Computed values

1. silver indium selenide (AgInSe2) (P4_2/m, #84): PET-MAD-S 1.6 (machine-learned potential) volume 33.4 Å³ per atom; vs measured: AgInSe2 (I-42d): volume 27.00 Å³/atom (diffraction)
2. In5N2P2Sb (R3m, #160), at p = 4 GPa: PBEsol volume 21.5 Å³ per atom
3. La4CoBi2 intermetallic (I4/mmm, #139): HSE06 volume 31.9 Å³ per atom
4. Cs2Rh2NiS4 (Cmme), -1.6% biaxial strain in the (001) plane: PBEsol volume 23.7 Å³ per atom
5. RhBiSe (rhodium bismuth selenide) (P2_13, #198), biaxially strained by +3% in the (111) plane: HSE06 volume 21.5 Å³ per atom
6. Rh3Pt intermetallic (I4/mmm, #139): PET-OMat-S (machine-learned potential) volume 14.4 Å³ per atom
7. Ta4Ru2CoCu intermetallic (Amm2, #38): PBEsol volume 14.8 Å³ per atom
8. L12 FePd3 (Pm-3m), spins alternating (110) planes: r²SCAN volume 14.4 Å³ per atom